Calculated properties

- HfO8SiSn2 in #65: r2SCAN (remark: without LO-TO splitting) ω_max(Γ) 822 cm-1
- niobium boride (NbB4) in #71: HSE06 (remark: without LO-TO splitting) ω_max(Γ) 834 cm-1
- lead germanide (PbGe3) in #122, lattice parameters set to SnGe3 values: PET-OMAD-S (machine-learned potential) (remark: without LO-TO splitting) ω_max(Γ) 278 cm-1
- HfRhPdSn intermetallic in #216: HSE06 (remark: without LO-TO splitting) ω_max(Γ) 155 cm-1
- SbGa3P2As2 in P3m1, at 4 GPa: HSE06 (remark: without LO-TO splitting) ω_max(Γ) 385 cm-1
- ZrSn2S2Se4 in P3m1: PET-OMat-S+D3(BJ) (machine-learned potential) (remark: without LO-TO splitting) ω_max(Γ) 315 cm-1
- MoAl intermetallic in #221: r2SCAN (remark: without LO-TO splitting) ω_max(Γ) 329 cm-1
- BrF2Na in #194: LDA (remark: without LO-TO splitting) ω_max(Γ) 539 cm-1
- scandium niobium oxide (ScNbO4) in #30: PBEsol (remark: without LO-TO splitting) ω_max(Γ) 829 cm-1
- magnesium vanadium oxide (Mg3VO4) in #13: HSE06 (remark: without LO-TO splitting) ω_max(Γ) 599 cm-1
- Ge2S3Se in Pm: LDA (remark: without LO-TO splitting) ω_max(Γ) 377 cm-1
- scandium gold sulfide (ScAuS2) in #156: PBEsol (remark: without LO-TO splitting) ω_max(Γ) 371 cm-1
- In5N4As in Imm2: PET-OMat-S (machine-learned potential) (remark: without LO-TO splitting) ω_max(Γ) 518 cm-1
- Fe2GaV intermetallic in #225, under biaxial strain of -0.75% in the (001) plane: r2SCAN (remark: without LO-TO splitting) ω_max(Γ) 324 cm-1
- cadmium scandium sulfide (CdSc2S4) in #111: r2SCAN (remark: without LO-TO splitting) ω_max(Γ) 346 cm-1
- scandium sulfide (Sc2S3) in #60: PBEsol (remark: without LO-TO splitting) ω_max(Γ) 340 cm-1
- 15R-CSi, under biaxial strain of +0.8% in the (11-20) plane: MACE-MPA-0 (machine-learned potential) (remark: without LO-TO splitting) ω_max(Γ) 847 cm-1; vs measured: unstrained CSi (15R, R3m): highest zone-centre phonon 965 cm⁻¹ (Raman)
- At4Cd4Cl3F in #121: rVV10 (remark: without LO-TO splitting) ω_max(Γ) 281 cm-1
- Ruddlesden–Popper O7Sr3Ti2, +1.6% biaxial strain in (001), no Poisson relaxation: PBEsol (remark: without LO-TO splitting) ω_max(Γ) 674 cm-1
- BaZnH2O2At2 in Cm: HSE06 (remark: without LO-TO splitting) ω_max(Γ) 3796 cm-1
- palladium zinc selenide (Pd5ZnSe) in #123: PET-OMat-S (machine-learned potential) (remark: without LO-TO splitting) ω_max(Γ) 210 cm-1
- Ta3Ir5 intermetallic in #38: PBEsol (remark: without LO-TO splitting) ω_max(Γ) 215 cm-1
- rock-salt CaO in Fm-3m, -1% biaxial strain in the (111) plane: PBEsol (remark: without LO-TO splitting) ω_max(Γ) 288 cm-1; vs measured: unstrained CaO (Fm-3m): highest zone-centre phonon 311 cm⁻¹
- TiIr intermetallic in #65: GAM (remark: without LO-TO splitting) ω_max(Γ) 309 cm-1